Calculated properties

When Dy3Lu2Te7 in C2/m, monoclinic is calculated with r2SCAN meta-GGA, the volume is 31.3 Å³ per atom. We ran r2SCAN meta-GGA on Lu3ScS6 in R3 and found that its volume is 23.0 Å³ per atom. We ran r2SCAN meta-GGA on CaPdIn in P-62m, hexagonal and found that its volume is 22.5 Å³ per atom. When ZnAlSiSb3 in Cm, monoclinic is calculated with r²SCAN+rVV10, the volume is 27.9 Å³ per atom. As measured, PrCuO2 (R-3m) has a volume of 17.34 Å³/atom (diffraction). When PrCuO2 in R-3m, rhombohedral is calculated with r2SCAN meta-GGA, the volume is 17.7 Å³ per atom. We ran r²SCAN+rVV10 on ordered Mg0.5Hg0.5S in I-42d, tetragonal and found that its volume is 23.9 Å³ per atom. When Ag2CdZn3Ga2S8 in P1 is calculated with r²SCAN+rVV10, the volume is 20.9 Å³ per atom. As measured, BaAg2SnS4 (I222) has a volume of 24.78 Å³/atom (diffraction). When BaAg2SnS4 in I222, orthorhombic is calculated with r2SCAN meta-GGA, the volume is 25.4 Å³ per atom. Experiment gives Sr2FeTaO6 (P21/c) a volume of 12.57 Å³/atom (diffraction). We ran r²SCAN+U on Sr2FeTaO6 in P21/c, monoclinic and found that its volume is 12.5 Å³ per atom. When LaY7O12 in C2/c, monoclinic is calculated with HSE06 hybrid DFT, the volume is 15.2 Å³ per atom. When BaIn2Te2Se2 in Cccm, orthorhombic is calculated with r2SCAN meta-GGA, the volume is 35.8 Å³ per atom. When Fe3Ir13 in Im-3m, cubic is calculated with r2SCAN meta-GGA, the volume is 13.9 Å³ per atom. As measured, CuSe2 (Pnnm) has a volume of 20.40 Å³/atom (diffraction). We ran r2SCAN meta-GGA on CuSe2 in Pnnm and found that its volume is 19.6 Å³ per atom. We ran r²SCAN+rVV10 on CaZnTeSe in R3m, rhombohedral and found that its volume is 31.7 Å³ per atom. When CaGdAlO4 in I4mm, tetragonal is calculated with r2SCAN meta-GGA, the volume is 11.4 Å³ per atom. When Rb2CeMnO4 in P2/m, monoclinic is calculated with r²SCAN+U, the volume is 16.6 Å³ per atom. We ran r2SCAN meta-GGA on CeB12 in Fm-3m, cubic and found that its volume is 8.2 Å³ per atom. We ran r2SCAN meta-GGA on LiBiO3 in Pccn, orthorhombic and found that its volume is 11.8 Å³ per atom. We ran r2SCAN meta-GGA on MgCoAl2 in Cmcm, orthorhombic and found that its volume is 15.4 Å³ per atom. We ran r2SCAN meta-GGA on Zr32C31 in Pm-3m, cubic and found that its volume is 13.3 Å³ per atom. When ErYAl in Pnma, orthorhombic is calculated with r2SCAN meta-GGA, the volume is 26.0 Å³ per atom. We ran r²SCAN+rVV10 on CaB4 in P4/mbm and found that its volume is 10.4 Å³ per atom. Experimentally, K3TmV2O8 (P-3m1) has a volume of 16.29 Å³/atom (293 K, diffraction). We ran r²SCAN+rVV10 on K3TmV2O8 in P-3m1 and found that its volume is 15.6 Å³ per atom. We ran r2SCAN meta-GGA on Sr7PbAl16Si16O64 in P-3, trigonal and found that its volume is 13.7 Å³ per atom. When Ca2BeAsP in Cmc21, orthorhombic is calculated with r²SCAN+rVV10, the volume is 21.8 Å³ per atom. When Cu18Sc17SbO36 in P-3m1 is calculated with r²SCANh, the volume is 12.8 Å³ per atom. We ran r2SCAN meta-GGA on SrAg9Zn2 in I41/amd, tetragonal and found that its volume is 19.0 Å³ per atom. As measured, FeNb2O6 (Pbcn) has a volume of 11.43 Å³/atom (diffraction). When columbite FeNb2O6 is calculated with r2SCAN meta-GGA, the volume is 11.4 Å³ per atom. We ran HSE06+D3 on Zn3BeSe4 in P-43m and found that its volume is 20.6 Å³ per atom. We ran r²SCAN+rVV10 on InGe3Bi in P21/m and found that its volume is 23.6 Å³ per atom. When MgZr4N5 in I4/m, tetragonal is calculated with r2SCAN meta-GGA, the volume is 11.8 Å³ per atom. In the lab, TaV2 (Fd-3m) shows a volume of 15.29 Å³/atom (diffraction). When TaV2 in I4/mmm is calculated with r2SCAN meta-GGA, the volume is 15.4 Å³ per atom.